Computed values

formula; space group; system; experiment; method; remark; result
RhPt4Al5; P4/m; (101) surface, 11.3 Å film; -; HSE06; doubtful: it includes the strain energy of another functional's geometry; surface energy 1.7 J/m²
chalcopyrite MgSiP2; I-42d; Ta substituting for Mg, 1 in 10; -; r2SCAN; -; "net spin moment of the cell 1.042 μB; largest spin moment on one atom 0.571 μB"
La2Pt2In; P4/mbm, tetragonal; -; -; MS0; doubtful; density of states within about 0.2 eV of the Fermi level 0.548 states/eV per atom
Y2Al3Si2; C2/m, monoclinic; (001)-oriented surface, 19.3 Å film; -; PBEsol; -; surface energy 1.4 J/m²
Hf2ZrS2Se4; C2/m, monoclinic; -; -; r²SCAN+D3(BJ); -; formation energy -1.7 eV per atom
HfCu2Al; P63/mmc; -; -; HSE12s; -; density of states within about 0.4 eV of the Fermi level 0.283 states/eV per atom
Mg3V2O8; Cmce; -; -; LAK; doubtful: it includes the strain energy of another functional's geometry; formation energy -2.9 eV per atom
Sr3Cu2O7; I4/mmm, tetragonal; -; -; PBEsol; -; density of states within about 0.4 eV of the Fermi level 0.583 states/eV per atom
BaSbO2Cl; Cmcm, orthorhombic; (100)-oriented surface, 8.7 Å film; -; PBEsol; -; theoretical smallest direct gap 1.719 eV
V5MoMn4; P4/mmm; -; -; r²SCAN+rVV10; -; formation energy -0.1 eV per atom
Sc4BiAs2; P21/m, monoclinic; neutral Sc vacancy (V_{Sc}) (8-fold site), 28-atom cell; -; r²SCAN+D3(BJ); -; density of states within about 0.4 eV of the Fermi level 0.608 states/eV per atom
InS; R-3m; -; InS (Pnnm): volume = 23.29 Å³/atom (diffraction); r²SCAN+D3(BJ); -; volume 26 Å³ per atom
In8S11Br; -; nanosheet; -; WC; doubtful; work function 4.3 eV
Hf2ZrS4Se2; -; neutral Zr vacancy (V_{Zr}) in a sheet, 36-atom cell; -; HSE06; doubtful; ionization energy 6.8 eV
RhCo5Ni2; Pmmn, orthorhombic; (100)-oriented surface, 10.1 Å film; -; r2SCAN; doubtful: it includes the strain energy of another functional's geometry; surface energy 2.2 J/m²
Rh2Al3; P-3m1, trigonal; (10-10)-oriented surface, 10.8 Å film; -; LDA; -; work function 4.7 eV
Ti4CoNi3Si4; Pm; -; -; r2SCAN; -; "mean distance from Co to its 4 nearest neighbours 2.293 Å; mean distance from Ni to its 4 nearest neighbours 2.312 Å"
W2SiN; P2, monoclinic; -; -; r2SCAN; -; "density of states within about 0.4 eV of the Fermi level 0.367 states/eV per atom; shear modulus (Hill average) 93.55 GPa; Young's modulus (Hill average) 252.0 GPa; Poisson's ratio (Hill average) 0.347; longitudinal speed of sound in a polycrystal 5.492 km/s; transverse speed of sound in a polycrystal 2.658 km/s"
MnNi3Zn2; P-3m1, trigonal; -; -; HSE06; -; magnetic moment 0.9 μB per atom
rubidium hexabromotellurate; I4/m, tetragonal; (101)-oriented surface, 18.6 Å film; -; HSE06; -; theoretical smallest direct gap 2.941 eV
TeSe3O; P1, triclinic; I atom occupying a Se lattice site (I_{Se}) (site 4 of 6), 1 in 18; -; r²SCAN+rVV10; -; "net spin moment of the cell 1 μB; largest spin moment on one atom 0.278 μB"
MnNiS4; C2/m, monoclinic; -; -; PBEsol+SOC; -; magnetic moment 0.4 μB per atom
TiNb2; I4/mmm; neutral Nb-on-Ti antisite, 27-atom cell; -; r²SCAN+SOC; -; density of states within about 0.4 eV of the Fermi level 1.498 states/eV per atom
HfZr3Se6Te2; P3m1, trigonal; -; -; rVV10; -; density of states within about 0.4 eV of the Fermi level 0.262 states/eV per atom
Rb2NaMnH6; P-3m1, trigonal; (11-20)-oriented surface, 5.9 Å film; -; HSE06; -; ionization energy 3.1 eV
Ca2Ir4InGe3; C222, orthorhombic; Ga atom occupying a Ge lattice site (Ga_{Ge}) (5-fold site), 1 in 9; -; PBEsol; -; density of states within about 0.4 eV of the Fermi level 0.408 states/eV per atom
ordered Ta0.125Nb0.875; I4/mmm, tetragonal; -; -; BEEF-vdW; -; density of states within about 0.2 eV of the Fermi level 1.558 states/eV per atom
glaserite-type Rb3NaRu2O8; -; -; -; B3PW91; -; "theoretical gap between filled and empty levels 2.660 eV; largest spin moment on one atom 1.113 μB"
RbKMg6Cd2P6; Fmm2, orthorhombic; -; -; HSE06; -; energy of mixing from KMg3CdP3 and RbMg3CdP3 in the Pmm2 structure 0.334 meV/atom
AgCuBiO4; Imma, orthorhombic; -; -; r2SCAN; -; "density of states within about 0.4 eV of the Fermi level 0.331 states/eV per atom; spin polarisation near the Fermi level 25.53 %; largest spin moment on one atom 0.629 μB"
Hf2Au3; I4/mmm; -; -; PET-OMat-S (machine-learned potential); -; formation energy -0.5 eV per atom
TaCoNiAl; F-43m; (110) surface, 4.2 Å film; -; PBEsol; -; surface energy 2.2 J/m²